Simulation summary

GFN1-xTB (tight binding) predicts that wurtzite InN in #186 has a single-crystal elastic constant C44 of 22.85 GPa, a polycrystalline Poisson's ratio ν (Hill average) of 0.335, a Vickers hardness (empirical model) of 4.313 GPa, a longitudinal acoustic velocity (polycrystalline average) of 4.326 km/s, a speed of sound (shear waves, polycrystal) of 2.156 km/s and a Θ_D (elastic) of 277.9 K. Experiment gives it a Vickers hardness of 11.2 GPa and a Debye temperature of 660 K (wurtzite, calorimetric, calorimetry). Experiment gives InN (P63mc) a C44 of 55 GPa (film, grazing-incidence inelastic x-ray scattering).

AM05 predicts that CuFeCl4 in #65 (remark: doubtful: it relaxed to a cell whose proportions differ from the given one's by over 8%) has a density of states N(E) averaged over approximately E_F ± 0.2 eV of 0.736 states/eV per atom, an electron spin polarization in an energy window around E_F of -17.65 % and a highest spin magnetic moment among all atomic sites of 3.641 μB.